Calculated properties

We ran PET-OMat-S (machine-learned potential) on Mn3Fe5 (Im-3m) and found that its shear modulus (Hill average) is 82.76 GPa, its Young's modulus (Hill average) is 219.4 GPa, its elastic constant C11 is 271.2 GPa, its elastic constant C12 is 179.2 GPa and its elastic constant C44 is 122.7 GPa.

In experiments on GaP (F-43m), the shear modulus is 56.5 GPa, the Young's modulus is 142 GPa, the C11 is 141.2 GPa (cubic ZnS structure), the C12 is 62.03 GPa (zinc blende, 300 K), the C44 is 70.3 GPa (quoted from Yogurtcu et al. 1981) and the Poisson's ratio is 0.305 (298 K). We ran GFN1-xTB (tight binding) on GaP and found that its shear modulus (Hill average) is 38.93 GPa, its Young's modulus (Hill average) is 98.23 GPa, its elastic constant C11 is 105.2 GPa, its elastic constant C12 is 50.46 GPa, its elastic constant C44 is 49.27 GPa and its Poisson's ratio (Hill average) is 0.262.

When InAl<sub>2</sub>P<sub>3</sub> (P3m1, no. 156) is calculated with PBEsol, the shear modulus (Hill average) is 40.38 GPa, the Young's modulus (Hill average) is 103.6 GPa, the elastic constant C11 is 140.8 GPa, the elastic constant C12 is 52.27 GPa and the elastic constant C13 is 43.93 GPa.

When BaZn2CTe (P3m1) is calculated with PBE, the shear modulus (Hill average) is 17.71 GPa, the Young's modulus (Hill average) is 47.51 GPa, the elastic constant C11 is 63.48 GPa, the elastic constant C12 is 45.92 GPa, the elastic constant C13 is 31.44 GPa and the elastic constant C33 is 109.5 GPa.

When LuIn<sub>3</sub> (Pm-3m, no. 221) (in the unit cell of LaIn<sub>3</sub>) is calculated with PBE, the shear modulus (Hill average) is 11.81 GPa, the Young's modulus (Hill average) is 31.09 GPa, the elastic constant C11 is 44.18 GPa, the elastic constant C12 is 20.33 GPa, the elastic constant C44 is 11.73 GPa and the Poisson's ratio (Hill average) is 0.317.

When ordered SnS<sub>0.5</sub>Te<sub>0.5</sub> (R-3m, no. 166) (in the unit cell of Pb<sub>2</sub>STe) is calculated with LDA, the shear modulus (Hill average) is 30.56 GPa, the Young's modulus (Hill average) is 74.53 GPa, the elastic constant C11 is 83.62 GPa, the elastic constant C12 is 22.24 GPa, the elastic constant C13 is 29.75 GPa and the elastic constant C33 is 68.50 GPa.

When ordered Mg<sub>0.5</sub>Cd<sub>0.25</sub>Zn<sub>0.25</sub>O (P4/mmm, no. 123) is calculated with MACE-MPA-0 (machine-learned potential), the shear modulus (Hill average) is 68.67 GPa, the Young's modulus (Hill average) is 178.0 GPa, the elastic constant C11 is 221.7 GPa, the elastic constant C12 is 110.3 GPa, the elastic constant C13 is 108.0 GPa and the elastic constant C33 is 215.3 GPa.

We ran PBE on ordered Sn<sub>0.5</sub>Ge<sub>0.5</sub>O<sub>2</sub> (Cmmm, no. 65) and found that its shear modulus (Hill average) is 98.64 GPa, its Young's modulus (Hill average) is 251.9 GPa, its Poisson's ratio (Hill average) is 0.277, its longitudinal speed of sound in a polycrystal is 7.104 km/s and its transverse speed of sound in a polycrystal is 3.946 km/s.

We ran PET-OMat-S (machine-learned potential) on SrAg<sub>2</sub>BiP (I4mm, no. 107) and found that its shear modulus (Hill average) is 16.58 GPa, its Young's modulus (Hill average) is 44.59 GPa, its elastic constant C11 is 78.66 GPa, its elastic constant C12 is 24.27 GPa, its elastic constant C13 is 42.32 GPa and its elastic constant C33 is 56.90 GPa.

We ran PET-OMat-S (machine-learned potential) on Mg<sub>3</sub>Ag<sub>2</sub>S<sub>4</sub> (P-43m, no. 215) and found that its shear modulus (Hill average) is 14.70 GPa, its Young's modulus (Hill average) is 40.19 GPa, its elastic constant C11 is 66.55 GPa, its elastic constant C12 is 42.17 GPa, its elastic constant C44 is 16.66 GPa and its Poisson's ratio (Hill average) is 0.367.

When GaInAsBi (P3m1, no. 156) is calculated with PBE+D3 (remark: doubtful), the shear modulus (Hill average) is 22.28 GPa, the Young's modulus (Hill average) is 57.50 GPa, the elastic constant C11 is 78.93 GPa, the elastic constant C12 is 34.04 GPa, the elastic constant C13 is 21.66 GPa and the elastic constant C33 is 98.69 GPa.

In the lab, SrHfO3 (Pnma) shows a Young's modulus of 219.8 GPa (polycrystal). In the lab, SrHfO3 (orthorhombic perovskite, Pnma) shows a shear modulus of 87.9 GPa (ceramic, 298 K, 91% dense, ultrasonic pulse-echo). When cubic SrHfO3 (Pm-3m) is calculated with MACE-MPA-0 (machine-learned potential), the shear modulus (Hill average) is 98.94 GPa, the Young's modulus (Hill average) is 247.1 GPa, the elastic constant C11 is 333.0 GPa, the elastic constant C12 is 79.18 GPa, the elastic constant C44 is 83.70 GPa and the Poisson's ratio (Hill average) is 0.249.